Within r2SCAN, TiMo (C2/m) is found to have a ΔHf of -0.12 eV atom⁻¹.
Within LDA, TaTiAlMo5 (#107) (remark: doubtful: it includes the strain energy of another functional's geometry) is found to have a ΔHf of -0.07 eV atom⁻¹.
Within r2SCAN, copper vanadium selenide (Cu3VSe4) (#215) (Cmm2 starting geometry) is found to have a ΔHf of -0.58 eV atom⁻¹.
CoNi (#221) was studied in SCAN (remark: doubtful: it includes the strain energy of another functional's geometry), where its ΔHf equals 0.05 eV atom⁻¹.
Mg3SiS2F6 (P-3m1) was studied in MS0 (remark: doubtful: it includes the strain energy of another functional's geometry), where its ΔHf equals -2.49 eV atom⁻¹.
Within r2SCAN, SrNi3O4 (#65) is found to have a ΔHf of -1.45 eV atom⁻¹.
Ca2N2S (#15) was studied in SCAN (remark: doubtful: it includes the strain energy of another functional's geometry), where its ΔHf equals -1.31 eV atom⁻¹.
Sc3GaN4 (P-6m2) was studied in LDA, where its ΔHf equals -1.78 eV atom⁻¹.
Within PBEsol, KPbBr3 (R-3c) is found to have a ΔHf of -1.35 eV atom⁻¹.
Within r2SCAN, Ga2AlNAs2 (#156) is found to have a ΔHf of -0.30 eV atom⁻¹.
FeCo2Ga (#123) was studied in PBEsol, where its ΔHf equals -0.20 eV atom⁻¹. In experiments on FeCo2Ga (Fm-3m), the formation enthalpy is -103 kJ/mol (give or take 0.027, at 298 K, by direct synthesis calorimetry).
Pb2Sn3HgTe6 (#12) was studied in TM (remark: doubtful: it includes the strain energy of another functional's geometry), where its ΔHf equals -0.27 eV atom⁻¹.
Within PBEsol+SOC, CaLaSe2 (P4/mmm) is found to have a ΔHf of -2.00 eV atom⁻¹.
Within vdW-DF-cx, PtNi2CuRu4 (#99) (remark: doubtful: it includes the strain energy of another functional's geometry) is found to have a ΔHf of 0.22 eV atom⁻¹.
Within RPA@r2SCAN, cesium tetrafluoroarsenate(III) (CsAsF4) (#5) is found to have a ΔHf of -2.54 eV atom⁻¹.
WMoIrCu (#25) was studied in PBEsol, where its ΔHf equals -0.03 eV atom⁻¹.